Computed values

[DFT (PBEsol)] Mg4TeSeS2 [Cm]: computed E_g^dir = 1.912 eV
[DFT (PBE)] ordered Ge0.5Si0.5C [P-4m2], (001) biaxial strain, ε = -2.25%: computed E_g^dir = 1.951 eV
[HSE06@PBE] AlCd2AgS4 [Pmn21], (001) biaxial strain, ε = +3%: computed E_g^dir = 2.558 eV
[PBEsol0] CdHg2ZnS4 [Cm]: computed E_g^dir = 1.869 eV
[r2SCAN meta-GGA] Sc2SSe2, two-dimensional crystal: computed E_g^dir = 2.260 eV
[HSEsol] α-sodium hydroxide, uniaxial strain ε = -0.5% along [100]: computed E_g^dir = 4.422 eV
[PBE+D3(BJ)] ReMo2NbS8 [Imm2]: computed E_g^dir = 1.494 eV
[HSE06 hybrid DFT] Ti2ZrHfO8 [Cmm2], uniaxial strain ∥ [100]: +1%, transverse dimensions constant: computed E_g^dir = 4.008 eV
[r2SCAN meta-GGA] GaAlIn2O6 [R3]: computed E_g^dir = 2.613 eV
[PBE0@PBE] LiNaO [P4/nmm], -2.4% biaxial strain in the (001) plane: computed E_g^dir = 5.911 eV
[HSE06 hybrid DFT] cadmium metatantalate [P42/mnm], at the lattice parameters of MgTa2O6: computed E_g^dir = 4.586 eV
[HSE06 hybrid DFT] magnesium germanium nitride [P3m1]: computed E_g^dir = 1.444 eV [observed: MgGeN2 (Pna21): band gap = 4.28 eV (film, optical transmittance)]
[LDA+SOC] GaAl3P2As2 [Pm], +2% biaxial strain in the (001) plane, other dimensions held: computed E_g^dir = 1.272 eV
[r2SCAN+rVV10] K2LiVS4 [Fddd], +2% biaxial strain in the (001) plane: computed E_g^dir = 1.855 eV
[SCAN] SrPbSn2O6 [I-42m], +2% uniaxial strain along [001], other dimensions held: computed E_g^dir = 1.976 eV
[HSE06+D3(BJ)-ATM] ScGaCu2O4 [P-3m1]: computed E_g^dir = 3.635 eV
[HSE03] ZrHfSi2O8 [I-4m2]: computed E_g^dir = 6.758 eV
[rSCAN] OII-hafnium oxide: computed E_g^dir = 3.942 eV [observed: HfO2 (monoclinic, P21/c): smallest direct gap = 5.61 eV (powder, 300 K, diffuse reflectance)]
[PBE0@PBE] ordered Mg0.5Zn0.5O [P3m1]: computed E_g^dir = 4.461 eV [observed: Mg0.5Zn0.5O (alloy, P63mc): band gap = 4.5 eV (film)]
[DFT (PBEsol)] Sr2ZrTiO6 [P4mm], on the lattice of Ba2ZrTiO6: computed E_g^dir = 2.538 eV
[DFT (PBEsol)] orthorhombic lanthanum lutetium oxide, uniaxial strain ε = +3% along [001]: computed E_g^dir = 4.051 eV [observed: LaLuO3 (Pnma): optical gap = 5.6 eV (at an unstated temperature, on a single crystal)]
[DFT (PBEsol)] AlYLu2O6 [I4/m]: computed E_g^dir = 2.956 eV
[rev-vdW-DF2] AlB3N4 [Imm2], at 6 GPa: computed E_g^dir = 3.280 eV
[DFT-LDA] WSSe [P-6m2]: computed E_g^dir = 1.510 eV [observed: WSSe (alloy, P63/mmc): optical gap = 1.77 eV (1 layer, micro-photoluminescence peak)]
[HSE06@PBE] InAl2N3 [Cm], +1.6% biaxial strain in the (100) plane: computed E_g^dir = 2.842 eV
[HSE06@PBE] Al2InPAs2 [Imm2]: computed E_g^dir = 1.814 eV
[PW91] Ti2Zr3O10 [R-3m], at 2 GPa: computed E_g^dir = 2.022 eV
[DFT (PBE)] Ge2Sc2Te5 [Cm]: computed E_g^dir = 1.068 eV
[HSEsol] ZrSn2PtSe8 [C2/m], on the lattice of ZrSn2PtS8: computed E_g^dir = 0.312 eV
[GW (G0W0 from PBE)] In3GaSe4 [P3m1]: computed E_g^dir = 0.959 eV
[HSE06@PBE] ordered W0.5Mo0.5S2 [P-6m2]: computed E_g^dir = 2.083 eV [observed: W0.5Mo0.5S2 (alloy, P63/mmc): smallest direct gap = 1.92 eV (80 K, reflectance)]
[HSE06 hybrid DFT] lead titanate [Amm2]: computed E_g^dir = 3.721 eV